First-principles data

formula  symmetry  case  functional  remark  atomic volume [Å^3/atom]  measured
C12H4F4Cl2O2  P-1  -  PET-MAD-S 1.6+D3(BJ) (machine-learned potential)  -  12.5  -
Co$_{6}$Pb$_{4}$Si$_{2}$Zr  #187  -  PET-OMat-S (machine-learned potential)  -  15.9  -
YTaS4  P2/m  -  r²SCAN+D3(BJ)+SOC  -  22.9  -
TaCoNi2  Amm2  +3% biaxial strain in the (001) plane  GGA-PBEsol  -  12.1  -
B-ditantalum pentoxide  -  (100) in-plane biaxial strain of +2%  r²SCAN  -  12.4  unstrained Ta2O5 (Pmmm): volume 12.73 Å³/atom (diffraction)
PoZr  #194  -  rev-vdW-DF2  -  26.7  volume 24.30 Å³/atom (diffraction)
BeCaO$_{2}$  #122  (001) in-plane biaxial strain of +0.5%  HSE06  -  10.2  -
KRbLiHgF6  P42/mmc  -  GGA-PBEsol  -  14.8  -
LaN$_{2}$OTa  #69  [100] axis strained uniaxially by -3%  SevenNet-l3i5 (machine-learned potential)  -  13.1  -
La$_{3}$Ru$_{2}$Si$_{3}$  #12  -  PET-OMat-S (machine-learned potential)  -  23.2  -
Mg$_{2}$SSe$_{2}$TeZn$_{2}$  #38  -  MACE-MPA-0 (machine-learned potential)  -  26.1  -
Cu$_{3}$In  #225  -  HSE06  -  14.3  -
Al$_{2}$LaLi$_{3}$  #191  [11$\bar{2}$0] axis strained uniaxially by -0.5%  SOGGA  -  20.4  -
C$_{2}$PbSeZr$_{4}$  #187  -  GGA-PBEsol  -  17.1  -
Y2C3N6  C2/m  -2.4% biaxial strain in the (001) plane  r²SCAN  -  12.2  -
ZrCo3Ge2Si2  Pm  -  MACE-MPA-0 (machine-learned potential)  -  13.9  -
Hf$_{2}$Si$_{4}$Ta$_{3}$  #14  -  GGA-PBEsol  -  16.0  -
TlPtBiO6  P312  -0.8% biaxial strain in the (10-10) plane  r²SCAN  -  13.1  -
Pb$_{7}$Se$_{6}$Te  #160  -  MACE-MPA-0 (machine-learned potential)  -  40.2  -
Ag$_{2}$PSbSr$_{2}$  #187  (10$\bar{1}$0) in-plane biaxial strain of +3%  GGA-PBEsol  -  26.1  -
CCaCo  #129  -  PET-OMat-S (machine-learned potential)  -  15.8  -
Nb11Ru  Immm  -3% uniaxial strain along [010]  r²SCAN  -  17.3  -
CoFeGeRe  #216  -  r²SCAN+rVV10  -  12.4  -
AlK$_{2}$O$_{6}$Ta  #225  [001] axis strained uniaxially by -4.5%  HSE06  -  11.6  -
Hf$_{3}$In$_{3}$IrPd  #174  (11$\bar{2}$0) in-plane biaxial strain of -1%  GGA-PBEsol  -  19.3  -
S$_{5}$TeZr$_{3}$  #156  -  rev-vdW-DF2  -  23.6  -
IrSn$_{2}$  #225  (001) in-plane biaxial strain of +1.6%  r²SCAN  -  21.9  unstrained IrSn2 (Fm-3m): volume 21.22 Å³/atom (diffraction)
cadmium tin diphosphide chalcopyrite  -  (001) in-plane biaxial strain of -1.5%  HSE06  -  25.1  -
Mn$_{3}$Nb$_{2}$Zr  #139  -  r²SCAN  -  14.7  -
CsGeO6Cl  P312  +1.6% uniaxial strain along [11-20]  GGA-PBEsol  -  14.7  -
Mo3Nb  Cmcm  -  PET-OMat-S (machine-learned potential)  -  16.3  -
C$_{8}$CoFeSr$_{6}$  #2  -  r²SCAN  doubtful  18.2  -